HISS gives rhombohedral SnS2 (tin disulfide) (R-3m) a computed maximum bandgap in the neighbourhood of the Fermi energy of 2.618 eV and a computed highest occupied to lowest unoccupied eigenvalue gap of 2.618 eV. In experiments on SnS2 (berndtite, P-3m1), the band gap is 2.1 eV. r²SCAN+SOC predicts that cubic PdNi4In (F-43m) has a density of electronic states g(E) within roughly 0.4 eV on either side of the Fermi level of 1.061 states/eV per atom. HSE06 gives orthorhombic LaZn4 (Cmcm) (remark: doubtful: it includes the strain energy of another functional's geometry) a formation energy per atom of -0.3 eV atom⁻¹. As measured, LaZn4 (Cmcm) has a formation enthalpy of -162 kJ/mol (give or take 0.031, at 298 K, by solution calorimetry in tin). SevenNet-0 (machine-learned potential) predicts that Ni5Al (Pmmn) has a min. optical phonon freq. at Γ (imag. as negative) of 96.54 cm^-1.